Relaxed structures from a DFT study of Cu on Mo's site in MoTe2 (P63/mmc)

They can include metastable forms and reference structures, such as a clean host or a free molecule. Learned potentials proposed many of the starting structures, and made any amorphous part.

A periodic cell (CuMo17Te36, net moment 3 μB), relaxed in DD-RSH-CAM:
54
Lattice="10.6266 0 0 5.3133 9.2029 0 0 0 14.1809" pbc="T T T"
Te 5.328 0.971 1.619
Te 12.358 7.203 1.638
Te 8.907 7.197 1.669
Te 3.506 4.073 1.846
Te 7.097 4.088 1.775
Te 10.605 4.173 1.84
Te 5.317 7.155 1.766
Te 1.821 0.972 1.858
Te 8.844 1.012 1.933
Mo 3.728 1.925 3.541
Mo 6.892 2.019 3.542
Cu 10.644 2.065 3.541
Mo 5.348 5.129 3.542
Mo 8.8 5.291 3.541
Mo 12.378 5.332 3.543
Mo 7.192 8.039 3.542
Mo 14.078 8.024 3.541
Mo 10.657 8.212 3.542
Te 8.844 1.014 5.149
Te 1.817 0.974 5.223
Te 3.507 4.072 5.238
Te 10.606 4.176 5.247
Te 7.099 4.088 5.308
Te 5.316 7.153 5.318
Te 8.908 7.195 5.414
Te 12.36 7.205 5.446
Te 5.325 0.969 5.463
Te 3.538 2.046 8.856
Te 7.086 2.047 8.858
Te 10.626 2.045 8.855
Te 5.311 5.11 8.855
Te 8.853 5.11 8.856
Te 12.397 5.109 8.853
Te 7.081 8.18 8.856
Te 10.625 8.182 8.868
Te 14.171 8.182 8.857
Mo 1.773 1.026 10.633
Mo 5.316 1.034 10.634
Mo 8.862 1.028 10.632
Mo 3.544 4.093 10.632
Mo 7.087 4.095 10.633
Mo 10.629 4.094 10.632
Mo 5.317 7.159 10.632
Mo 8.853 7.158 10.632
Mo 12.407 7.156 10.631
Te 3.538 2.046 12.411
Te 7.088 2.046 12.408
Te 10.626 2.045 12.409
Te 5.31 5.111 12.41
Te 8.854 5.11 12.409
Te 12.396 5.109 12.409
Te 7.081 8.18 12.407
Te 10.627 8.178 12.396
Te 14.171 8.18 12.407

A periodic cell (CuMo17Te36, charge -1, net moment 2 μB), relaxed in DD-RSH-CAM:
54
Lattice="10.6266 0 0 5.3133 9.2029 0 0 0 14.1809" pbc="T T T"
Te 5.328 0.965 1.598
Te 12.349 7.21 1.616
Te 8.925 7.208 1.654
Te 3.484 4.062 1.84
Te 7.101 4.094 1.811
Te 10.611 4.179 1.838
Te 5.322 7.166 1.806
Te 1.836 0.978 1.851
Te 8.845 1.022 1.935
Mo 3.741 1.915 3.543
Mo 6.852 1.968 3.541
Mo 5.301 5.109 3.541
Mo 8.843 5.32 3.538
Mo 12.368 5.344 3.539
Mo 13.999 8.027 3.543
Mo 7.246 8.062 3.544
Mo 10.665 8.223 3.541
Cu 10.677 1.973 3.553
Te 1.846 0.97 5.243
Te 8.836 1.018 5.156
Te 3.482 4.064 5.242
Te 10.613 4.168 5.232
Te 7.104 4.095 5.268
Te 5.321 7.164 5.281
Te 8.929 7.202 5.428
Te 5.327 0.965 5.485
Te 12.348 7.207 5.466
Te 5.309 5.111 8.848
Te 3.538 2.048 8.854
Te 10.627 2.048 8.854
Te 7.088 2.05 8.857
Te 8.852 5.111 8.854
Te 12.395 5.111 8.852
Te 7.079 8.179 8.854
Te 10.624 8.183 8.869
Te 14.174 8.184 8.854
Mo 1.773 1.026 10.632
Mo 5.316 1.036 10.634
Mo 8.862 1.029 10.631
Mo 3.543 4.096 10.632
Mo 7.083 4.098 10.633
Mo 10.628 4.098 10.632
Mo 5.316 7.157 10.632
Mo 8.851 7.158 10.632
Mo 12.407 7.159 10.63
Te 3.537 2.048 12.411
Te 7.09 2.05 12.409
Te 10.627 2.048 12.409
Te 5.308 5.112 12.416
Te 8.851 5.111 12.412
Te 12.396 5.111 12.411
Te 7.079 8.18 12.409
Te 10.626 8.179 12.396
Te 14.173 8.183 12.407

A periodic cell (CuMo17Te36, charge -2, net moment 1 μB), relaxed in DD-RSH-CAM with forces of up to 0.25 eV/Å left:
54
Lattice="10.6266 0 0 5.3133 9.2029 0 0 0 14.1809" pbc="T T T"
Te 5.342 0.95 1.597
Te 8.917 7.182 1.681
Te 12.355 7.19 1.664
Te 1.9 0.952 1.79
Te 8.817 1.054 1.85
Te 7.093 4.096 1.821
Te 10.577 4.138 1.8
Te 5.314 7.165 1.814
Te 3.453 4.055 1.858
Cu 10.69 1.095 3.539
Mo 3.764 1.9 3.544
Mo 6.876 1.964 3.544
Mo 5.287 5.111 3.545
Mo 8.86 5.276 3.544
Mo 12.297 5.294 3.546
Mo 7.242 8.074 3.546
Mo 14.017 8.092 3.546
Mo 10.655 8.215 3.546
Te 8.821 1.059 5.236
Te 3.453 4.055 5.231
Te 1.894 0.956 5.292
Te 7.093 4.096 5.268
Te 10.575 4.145 5.303
Te 5.314 7.164 5.278
Te 8.917 7.18 5.41
Te 12.356 7.191 5.427
Te 5.341 0.951 5.491
Te 8.853 5.108 8.847
Te 12.39 5.106 8.848
Te 3.538 2.043 8.858
Te 7.086 2.047 8.863
Te 10.627 2.048 8.861
Te 5.306 5.108 8.852
Te 7.079 8.173 8.858
Te 10.622 8.174 8.87
Te 14.172 8.179 8.856
Mo 1.777 1.022 10.636
Mo 5.315 1.028 10.637
Mo 8.861 1.023 10.636
Mo 3.539 4.091 10.636
Mo 7.085 4.098 10.636
Mo 10.625 4.102 10.639
Mo 8.85 7.147 10.637
Mo 5.313 7.153 10.637
Mo 12.407 7.152 10.634
Te 3.539 2.043 12.415
Te 7.089 2.046 12.412
Te 10.627 2.046 12.412
Te 5.305 5.108 12.42
Te 8.851 5.106 12.427
Te 12.393 5.108 12.422
Te 7.079 8.174 12.414
Te 10.625 8.17 12.402
Te 14.17 8.177 12.414

A periodic cell (CuMo17Te36, charge -4, net moment 1 μB), relaxed in DD-RSH-CAM with forces of up to 0.13 eV/Å left:
54
Lattice="10.6266 0 0 5.3133 9.2029 0 0 0 14.1809" pbc="T T T"
Te 5.346 0.958 1.619
Te 8.909 7.188 1.688
Te 12.355 7.188 1.67
Te 1.888 0.963 1.801
Te 3.469 4.068 1.845
Te 7.096 4.106 1.832
Te 10.571 4.138 1.784
Te 5.308 7.183 1.814
Te 8.822 1.072 1.852
Mo 3.745 1.917 3.544
Mo 6.889 1.969 3.548
Mo 5.282 5.132 3.545
Mo 8.87 5.291 3.538
Mo 12.322 5.288 3.54
Mo 14.021 8.106 3.548
Mo 10.643 8.2 3.545
Cu 10.682 1.111 3.554
Mo 7.231 8.087 3.551
Te 8.811 1.067 5.249
Te 3.466 4.069 5.24
Te 1.892 0.956 5.298
Te 7.099 4.11 5.256
Te 10.575 4.116 5.279
Te 5.307 7.178 5.285
Te 8.915 7.175 5.401
Te 12.352 7.18 5.419
Te 5.338 0.955 5.472
Te 3.565 2.075 8.819
Te 7.047 2.077 8.8
Te 5.311 5.098 8.841
Te 8.848 5.102 8.849
Te 12.387 5.109 8.849
Te 10.626 2.017 8.913
Te 7.087 8.171 8.861
Te 10.624 8.191 8.886
Te 14.18 8.194 8.881
Mo 1.899 1.037 10.634
Mo 5.32 1.079 10.636
Mo 8.715 1.086 10.635
Mo 3.547 4.093 10.635
Mo 7.073 4.075 10.635
Mo 10.619 4.123 10.64
Mo 5.335 7.1 10.636
Mo 8.852 7.14 10.636
Mo 12.402 7.148 10.634
Te 10.625 2.013 12.36
Te 5.31 5.096 12.43
Te 8.844 5.101 12.425
Te 12.391 5.11 12.422
Te 7.088 8.172 12.409
Te 10.626 8.188 12.385
Te 14.179 8.193 12.389
Te 3.566 2.073 12.453
Te 7.048 2.076 12.472

A periodic cell (CuMo17Te36, charge -4, net moment 1 μB), relaxed in DD-RSH-CAM with forces of up to 0.16 eV/Å left:
54
Lattice="10.6266 0 0 5.3133 9.2029 0 0 0 14.1809" pbc="T T T"
Te 5.312 0.968 1.629
Te 8.895 7.21 1.677
Te 12.37 7.191 1.687
Te 1.856 0.991 1.77
Te 8.786 1.034 1.787
Te 3.485 4.069 1.839
Te 7.136 4.08 1.845
Te 10.601 4.14 1.784
Te 5.311 7.168 1.81
Mo 3.725 1.926 3.547
Mo 6.884 1.93 3.546
Mo 5.304 5.112 3.545
Mo 8.904 5.317 3.541
Mo 12.338 5.278 3.539
Mo 7.215 8.099 3.548
Mo 14.038 8.112 3.55
Mo 10.632 8.207 3.545
Cu 10.64 1.151 3.553
Te 3.481 4.071 5.248
Te 7.138 4.08 5.242
Te 1.861 0.987 5.328
Te 8.78 1.03 5.311
Te 10.601 4.125 5.288
Te 5.311 7.165 5.287
Te 8.898 7.201 5.413
Te 12.366 7.181 5.402
Te 5.314 0.967 5.462
Te 3.566 2.075 8.812
Te 7.043 2.075 8.794
Te 5.311 5.093 8.847
Te 12.389 5.109 8.847
Te 10.625 2.012 8.918
Te 8.85 5.101 8.851
Te 7.087 8.172 8.863
Te 10.627 8.193 8.89
Te 14.181 8.197 8.879
Mo 1.909 1.04 10.634
Mo 5.318 1.086 10.636
Mo 8.702 1.088 10.636
Mo 3.543 4.084 10.634
Mo 7.077 4.064 10.635
Mo 10.625 4.123 10.638
Mo 5.335 7.099 10.636
Mo 8.852 7.143 10.637
Mo 12.408 7.148 10.635
Te 10.626 2.01 12.353
Te 5.312 5.091 12.424
Te 8.846 5.1 12.422
Te 12.394 5.11 12.421
Te 7.087 8.173 12.409
Te 10.63 8.19 12.382
Te 14.18 8.194 12.391
Te 3.565 2.073 12.46
Te 7.044 2.074 12.48

A periodic cell (CuMo17Te36, charge -3), relaxed in DD-RSH-CAM with forces of up to 0.19 eV/Å left:
54
Lattice="10.6266 0 0 5.3133 9.2029 0 0 0 14.1809" pbc="T T T"
Te 5.352 0.973 1.628
Te 8.912 7.159 1.745
Te 12.363 7.176 1.693
Te 1.905 0.968 1.794
Te 7.067 4.133 1.776
Te 10.579 4.118 1.813
Te 5.321 7.159 1.793
Te 8.788 1.058 1.862
Te 3.47 4.075 1.856
Cu 10.676 1.006 3.517
Mo 3.741 1.941 3.547
Mo 6.893 2.077 3.546
Mo 5.302 5.123 3.548
Mo 8.826 5.192 3.549
Mo 7.199 8.095 3.542
Mo 14.064 8.079 3.543
Mo 10.664 8.22 3.545
Mo 12.311 5.266 3.555
Te 8.814 1.08 5.2
Te 3.474 4.075 5.246
Te 1.878 0.986 5.262
Te 7.069 4.13 5.313
Te 10.578 4.128 5.305
Te 5.321 7.166 5.298
Te 8.908 7.168 5.348
Te 12.37 7.192 5.402
Te 5.357 0.973 5.457
Te 8.855 5.115 8.841
Te 12.388 5.113 8.843
Te 3.538 2.051 8.854
Te 7.086 2.055 8.863
Te 10.628 2.057 8.863
Te 5.305 5.117 8.851
Te 7.079 8.178 8.856
Te 10.621 8.181 8.869
Te 14.172 8.187 8.854
Mo 1.781 1.028 10.636
Mo 5.313 1.04 10.639
Mo 8.86 1.03 10.636
Mo 3.537 4.097 10.636
Mo 7.086 4.108 10.637
Mo 10.623 4.114 10.641
Mo 5.313 7.162 10.638
Mo 8.847 7.15 10.638
Mo 12.41 7.157 10.634
Te 3.539 2.051 12.421
Te 7.088 2.054 12.415
Te 10.627 2.054 12.413
Te 5.305 5.116 12.424
Te 8.85 5.114 12.436
Te 12.391 5.115 12.428
Te 7.081 8.181 12.418
Te 10.624 8.178 12.405
Te 14.169 8.186 12.418

A periodic cell (CuMo17Te36, charge -3, net moment 2 μB), relaxed in DD-RSH-CAM with forces of up to 0.25 eV/Å left:
54
Lattice="10.6266 0 0 5.3133 9.2029 0 0 0 14.1809" pbc="T T T"
Te 5.339 0.974 1.625
Te 8.912 7.176 1.701
Te 12.364 7.199 1.666
Te 1.883 0.98 1.75
Te 8.8 1.044 1.79
Te 7.095 4.096 1.815
Te 10.603 4.114 1.814
Te 5.315 7.178 1.82
Te 3.455 4.06 1.863
Cu 10.666 1.064 3.528
Mo 3.737 1.898 3.543
Mo 6.897 1.975 3.543
Mo 5.297 5.114 3.545
Mo 12.3 5.312 3.547
Mo 7.233 8.11 3.542
Mo 14.016 8.11 3.544
Mo 10.666 8.213 3.546
Mo 8.861 5.253 3.55
Te 3.455 4.06 5.226
Te 1.868 0.99 5.32
Te 8.812 1.056 5.282
Te 7.091 4.096 5.278
Te 10.602 4.137 5.313
Te 5.316 7.18 5.27
Te 8.907 7.183 5.39
Te 12.366 7.201 5.425
Te 5.338 0.974 5.463
Te 8.855 5.115 8.841
Te 12.388 5.113 8.842
Te 14.169 8.189 8.848
Te 3.538 2.049 8.853
Te 7.086 2.05 8.857
Te 10.626 2.052 8.867
Te 5.308 5.118 8.861
Te 7.082 8.182 8.851
Te 10.621 8.182 8.872
Mo 1.786 1.021 10.637
Mo 5.314 1.038 10.639
Mo 8.848 1.024 10.637
Mo 3.534 4.094 10.636
Mo 7.094 4.1 10.636
Mo 10.623 4.117 10.638
Mo 5.314 7.171 10.636
Mo 8.846 7.151 10.637
Mo 12.409 7.156 10.633
Te 3.538 2.049 12.424
Te 7.088 2.05 12.421
Te 10.627 2.051 12.408
Te 5.308 5.116 12.412
Te 8.854 5.113 12.431
Te 12.392 5.114 12.426
Te 7.082 8.181 12.422
Te 10.625 8.177 12.401
Te 14.167 8.185 12.421

A periodic cell (CuMo17Te36, charge -1), relaxed in DD-RSH-CAM with forces of up to 0.13 eV/Å left:
54
Lattice="10.6266 0 0 5.3133 9.2029 0 0 0 14.1809" pbc="T T T"
Te 8.908 7.206 1.64
Te 1.9 0.908 1.726
Te 5.377 0.994 1.693
Te 10.601 4.292 1.692
Te 12.407 7.248 1.718
Te 7.115 4.04 1.807
Te 3.562 4.097 1.8
Te 5.29 7.176 1.792
Te 9.026 1.115 2.187
Cu 11.358 2.492 3.342
Mo 3.667 1.963 3.503
Mo 8.764 5.328 3.533
Mo 12.39 5.25 3.49
Mo 7.193 7.986 3.535
Mo 10.598 8.188 3.549
Mo 6.93 2 3.623
Mo 5.362 5.13 3.553
Mo 14.101 8.058 3.623
Te 1.724 0.979 5.157
Te 3.513 4.075 5.223
Te 10.569 4.108 5.166
Te 7.12 4.096 5.322
Te 5.341 7.146 5.341
Te 5.248 0.976 5.433
Te 12.329 7.13 5.403
Te 8.887 7.194 5.439
Te 8.641 0.886 5.472
Te 7.082 2.046 8.848
Te 14.172 8.177 8.846
Te 3.535 2.046 8.858
Te 10.63 2.048 8.857
Te 5.309 5.107 8.854
Te 8.856 5.109 8.859
Te 12.397 5.106 8.856
Te 7.077 8.184 8.86
Te 10.625 8.182 8.864
Mo 1.773 1.03 10.641
Mo 5.316 1.034 10.633
Mo 8.859 1.024 10.621
Mo 3.545 4.091 10.636
Mo 7.085 4.091 10.633
Mo 10.632 4.095 10.639
Mo 5.312 7.155 10.633
Mo 8.855 7.161 10.633
Mo 12.409 7.157 10.629
Te 3.543 2.046 12.418
Te 7.091 2.039 12.407
Te 10.618 2.042 12.412
Te 5.312 5.109 12.415
Te 8.848 5.11 12.408
Te 12.401 5.114 12.415
Te 7.076 8.175 12.405
Te 10.631 8.179 12.4
Te 14.169 8.185 12.407

A periodic cell (CuMo17Te36, charge -1), relaxed in DD-RSH-CAM with forces of up to 0.10 eV/Å left:
54
Lattice="10.6266 0 0 5.3133 9.2029 0 0 0 14.1809" pbc="T T T"
Te 5.327 0.979 1.65
Te 8.897 7.19 1.675
Te 12.372 7.202 1.666
Te 1.828 0.986 1.818
Te 8.824 1.016 1.843
Te 3.509 4.072 1.84
Te 7.096 4.085 1.783
Te 10.61 4.151 1.828
Te 5.313 7.172 1.779
Mo 3.702 1.928 3.543
Mo 6.925 2.003 3.542
Cu 10.667 2.008 3.545
Mo 5.338 5.13 3.541
Mo 8.807 5.28 3.54
Mo 12.379 5.31 3.54
Mo 7.192 8.073 3.543
Mo 14.084 8.081 3.543
Mo 10.648 8.196 3.542
Te 8.822 1.014 5.244
Te 3.508 4.074 5.243
Te 10.61 4.146 5.248
Te 1.829 0.985 5.269
Te 7.098 4.085 5.299
Te 5.313 7.17 5.307
Te 5.328 0.976 5.434
Te 8.899 7.186 5.408
Te 12.372 7.197 5.417
Te 3.539 2.046 8.852
Te 7.085 2.047 8.853
Te 10.625 2.045 8.858
Te 5.311 5.112 8.859
Te 8.854 5.111 8.852
Te 12.395 5.11 8.85
Te 7.082 8.182 8.852
Te 10.626 8.184 8.868
Te 14.169 8.184 8.851
Mo 1.778 1.024 10.632
Mo 5.316 1.038 10.634
Mo 8.854 1.025 10.632
Mo 3.539 4.091 10.632
Mo 7.091 4.093 10.633
Mo 10.629 4.1 10.632
Mo 5.315 7.167 10.631
Mo 8.85 7.157 10.632
Mo 12.409 7.156 10.631
Te 3.538 2.046 12.414
Te 7.087 2.046 12.414
Te 10.625 2.045 12.406
Te 5.31 5.113 12.406
Te 8.854 5.111 12.412
Te 12.396 5.11 12.413
Te 7.082 8.181 12.411
Te 10.627 8.179 12.396
Te 14.169 8.182 12.411

A periodic cell (CuMo17Te36, charge +1), relaxed in DD-RSH-CAM:
54
Lattice="10.6266 0 0 5.3133 9.2029 0 0 0 14.1809" pbc="T T T"
Te 5.356 0.967 1.562
Te 12.362 7.225 1.565
Te 8.945 7.211 1.67
Te 3.456 4.044 1.838
Te 7.072 4.105 1.788
Te 5.317 7.133 1.782
Te 1.846 0.981 1.928
Te 10.632 4.187 1.913
Te 8.82 0.996 1.99
Mo 3.827 1.917 3.54
Mo 6.811 2.022 3.542
Cu 10.68 2.096 3.543
Mo 5.274 5.089 3.541
Mo 8.777 5.286 3.542
Mo 12.428 5.427 3.543
Mo 14.017 7.948 3.541
Mo 7.187 8.015 3.541
Mo 10.694 8.227 3.542
Te 8.818 0.999 5.094
Te 1.845 0.981 5.159
Te 3.457 4.043 5.246
Te 10.634 4.191 5.17
Te 7.073 4.105 5.296
Te 5.316 7.132 5.3
Te 8.945 7.212 5.414
Te 5.35 0.968 5.521
Te 12.365 7.232 5.518
Te 3.536 2.044 8.858
Te 7.089 2.048 8.86
Te 10.626 2.043 8.855
Te 5.308 5.107 8.854
Te 8.85 5.109 8.856
Te 12.396 5.108 8.856
Te 7.079 8.177 8.857
Te 10.625 8.183 8.876
Te 14.176 8.183 8.857
Mo 1.771 1.024 10.633
Mo 5.317 1.037 10.634
Mo 8.864 1.029 10.632
Mo 3.543 4.092 10.632
Mo 7.083 4.096 10.633
Mo 10.627 4.092 10.63
Mo 5.316 7.154 10.632
Mo 8.851 7.157 10.632
Mo 12.41 7.158 10.63
Te 3.536 2.045 12.409
Te 7.091 2.049 12.408
Te 10.625 2.045 12.409
Te 5.306 5.109 12.411
Te 8.851 5.109 12.407
Te 12.394 5.108 12.406
Te 7.079 8.177 12.408
Te 10.627 8.178 12.389
Te 14.175 8.182 12.404

A periodic cell (CuMo17Te36, charge +1), relaxed in DD-RSH-CAM:
54
Lattice="10.6266 0 0 5.3133 9.2029 0 0 0 14.1809" pbc="T T T"
Te 5.337 0.96 1.591
Te 8.928 7.207 1.641
Te 12.351 7.215 1.599
Te 3.509 4.073 1.831
Te 7.089 4.095 1.776
Te 5.32 7.152 1.772
Te 1.826 0.979 1.913
Te 10.619 4.172 1.905
Te 8.799 0.989 1.95
Mo 3.783 1.925 3.541
Mo 6.843 2.018 3.542
Cu 10.65 2.077 3.542
Mo 5.33 5.12 3.542
Mo 8.789 5.327 3.542
Mo 12.416 5.379 3.542
Mo 7.219 8.016 3.542
Mo 14.035 7.981 3.541
Mo 10.664 8.209 3.542
Te 8.799 0.989 5.133
Te 1.826 0.98 5.172
Te 10.618 4.173 5.178
Te 3.509 4.071 5.252
Te 7.091 4.093 5.306
Te 5.32 7.15 5.313
Te 8.927 7.208 5.443
Te 5.335 0.959 5.491
Te 12.353 7.215 5.485
Te 3.536 2.046 8.858
Te 7.087 2.048 8.86
Te 10.626 2.043 8.855
Te 5.311 5.109 8.854
Te 8.852 5.109 8.858
Te 12.398 5.107 8.856
Te 7.079 8.18 8.858
Te 10.625 8.182 8.873
Te 14.174 8.181 8.857
Mo 1.771 1.027 10.634
Mo 5.316 1.036 10.634
Mo 8.863 1.028 10.632
Mo 3.546 4.094 10.633
Mo 7.085 4.096 10.634
Mo 10.629 4.091 10.63
Mo 5.317 7.156 10.631
Mo 8.852 7.157 10.632
Mo 12.409 7.157 10.63
Te 3.536 2.047 12.409
Te 7.088 2.048 12.408
Te 10.624 2.045 12.409
Te 5.31 5.111 12.411
Te 8.853 5.108 12.407
Te 12.396 5.108 12.407
Te 7.079 8.179 12.406
Te 10.627 8.178 12.391
Te 14.173 8.181 12.404

A periodic cell (CuMo17Te36, charge -2, net moment 3 μB), relaxed in DD-RSH-CAM with forces of up to 0.25 eV/Å left:
54
Lattice="10.6266 0 0 5.3133 9.2029 0 0 0 14.1809" pbc="T T T"
Te 5.33 0.967 1.622
Te 12.358 7.199 1.646
Te 8.922 7.179 1.677
Te 1.894 0.996 1.769
Te 8.758 1.033 1.79
Te 3.482 4.071 1.849
Te 7.088 4.098 1.815
Te 5.32 7.196 1.826
Te 10.617 4.08 1.91
Cu 10.645 1.03 3.539
Mo 3.736 1.916 3.545
Mo 6.872 1.968 3.544
Mo 5.297 5.126 3.545
Mo 8.842 5.284 3.548
Mo 12.348 5.327 3.547
Mo 7.253 8.111 3.545
Mo 13.994 8.099 3.545
Mo 10.661 8.198 3.546
Te 3.482 4.071 5.242
Te 10.616 4.097 5.199
Te 1.888 0.999 5.316
Te 8.764 1.036 5.295
Te 7.086 4.096 5.276
Te 5.32 7.197 5.265
Te 8.92 7.184 5.415
Te 12.36 7.204 5.446
Te 5.33 0.967 5.469
Te 12.393 5.114 8.85
Te 14.17 8.188 8.85
Te 10.626 2.048 8.862
Te 3.538 2.052 8.855
Te 7.086 2.052 8.856
Te 5.308 5.117 8.856
Te 8.853 5.114 8.852
Te 7.08 8.182 8.852
Te 10.623 8.186 8.872
Mo 1.781 1.023 10.635
Mo 5.316 1.043 10.637
Mo 8.853 1.026 10.636
Mo 3.537 4.098 10.636
Mo 7.088 4.098 10.636
Mo 10.627 4.106 10.634
Mo 5.314 7.169 10.635
Mo 8.848 7.158 10.636
Mo 12.41 7.159 10.634
Te 10.626 2.05 12.408
Te 3.537 2.051 12.418
Te 7.088 2.052 12.418
Te 5.308 5.117 12.414
Te 8.853 5.112 12.419
Te 12.393 5.114 12.419
Te 7.08 8.182 12.419
Te 10.626 8.182 12.399
Te 14.169 8.186 12.418

A periodic cell (CuMo17Te36, net moment 1 μB), relaxed in DD-RSH-CAM with forces of up to 0.14 eV/Å left:
54
Lattice="10.6266 0 0 5.3133 9.2029 0 0 0 14.1809" pbc="T T T"
Te 5.339 0.973 1.629
Te 12.354 7.204 1.636
Te 8.923 7.206 1.669
Te 1.814 0.959 1.843
Te 3.488 4.066 1.843
Te 7.096 4.088 1.784
Te 10.611 4.2 1.813
Te 5.318 7.152 1.785
Te 8.852 1.008 1.93
Mo 3.723 1.904 3.54
Mo 6.914 2.018 3.542
Cu 10.645 2.102 3.541
Mo 5.33 5.112 3.542
Mo 8.816 5.285 3.541
Mo 12.365 5.323 3.543
Mo 7.206 8.035 3.544
Mo 14.043 8.025 3.541
Mo 10.662 8.213 3.543
Te 1.804 0.963 5.233
Te 8.85 1.011 5.152
Te 3.488 4.065 5.24
Te 7.098 4.088 5.299
Te 10.613 4.211 5.281
Te 5.318 7.15 5.3
Te 8.924 7.2 5.416
Te 12.357 7.208 5.449
Te 5.334 0.973 5.454
Te 3.538 2.044 8.855
Te 7.086 2.046 8.857
Te 10.626 2.045 8.856
Te 5.309 5.107 8.854
Te 8.851 5.11 8.857
Te 12.397 5.109 8.854
Te 7.08 8.177 8.855
Te 10.626 8.182 8.868
Te 14.174 8.181 8.856
Mo 1.774 1.024 10.632
Mo 5.316 1.034 10.634
Mo 8.863 1.027 10.632
Mo 3.543 4.091 10.633
Mo 7.086 4.094 10.633
Mo 10.629 4.095 10.631
Mo 5.317 7.156 10.631
Mo 8.854 7.158 10.632
Mo 12.409 7.157 10.63
Te 3.537 2.044 12.411
Te 7.088 2.046 12.408
Te 10.626 2.045 12.407
Te 5.309 5.109 12.411
Te 8.852 5.11 12.409
Te 12.397 5.109 12.409
Te 7.08 8.177 12.408
Te 10.628 8.178 12.395
Te 14.173 8.18 12.406
